DFT-PBEsol gives CoMnGe (space group P63/mmc) an electronic DOS in a window of about ±0.2 eV centered on the Fermi energy of 0.770 states/eV per atom, a spin polarisation near the Fermi level of -10.67 % and a maximum atom-resolved spin moment of 2.498 μ_B. As measured, it has an ordered moment of 2.4 μB (hexagonal Ni2In-type, for Mn, NMR).
rev-vdW-DF2 gives a nanosheet of ordered ZrS0.5Se1.5 (space group Cm) (1 layer) a computed band gap Eg of 0.47 eV.
PBEsol+D3(BJ) gives a nanosheet of ordered InSe0.5S0.5 (space group Cm) (2 layers) a valence band maximum below the vacuum level of 5.44 eV.
PBEsol+D3(BJ) gives neutral interstitial Na in BiBaNa (space group P31m) (27-atom cell, from the pure elements) (remark: doubtful: it includes the strain energy of another functional's geometry) an energy of formation of 1.06 eV.
DFT (r2SCAN) predicts that the HgCdSeTe (11-20) surface (space group P3m1) (9.1 Å film) has a surface energy per unit area of 0.16 J m⁻².
PBE+D3(BJ) gives a neutral vacant Ga site (next to 4 P) in Ga2In3P4As (space group Cm) (30-atom cell) a computed max. energy gap near EF of 0.589 eV and a computed ε(lowest unoccupied) − ε(highest occupied) of 0.000 eV.
DFT-PBEsol gives substitutional P in a sheet of C (2.08% P) (remark: doubtful) a workfunction of 4.34 eV.
DFT-PBEsol predicts that Hg substituting for Ag in chalcopyrite AgInS2 (space group I-42d) (1 in 8) has a computed ε(lowest unoccupied) − ε(highest occupied) of 0.000 eV and a computed max. energy gap near EF of 0.291 eV. Measurements on undoped AgInS2 (I-42d) find a band gap of 1.87 eV (300 K).
PBE+D3(BJ) predicts that neutral S on the Te site (site 2 of 2) in Ga4Te2SeS (space group P3m1) (32-atom cell, from the pure elements) has an energy of formation of -0.91 eV.
DFT-PBEsol predicts that neutral H in an interstitial position in Mg2SiO4 (space group Fd-3m) (28-atom cell) has a computed max. energy gap near EF of 4.743 eV and a computed ε(lowest unoccupied) − ε(highest occupied) of 0.000 eV. Measurements on undoped Mg2SiO4 (forsterite, Pnma) find an optical gap of 7.5 eV (single crystal, onset of absorption, possibly excitonic, band gap may be higher, optical transmission).
DFT-PBEsol predicts that Cu2Ga2InAlO8 (space group Pm) has a magnetic moment per atom of 0.12 μ_B/atom.
DFT-PBEsol predicts that NbW3Si3Ge (space group Pmm2) has an electronic DOS in a window of about ±0.4 eV centered on the Fermi energy of 0.600 states/eV per atom.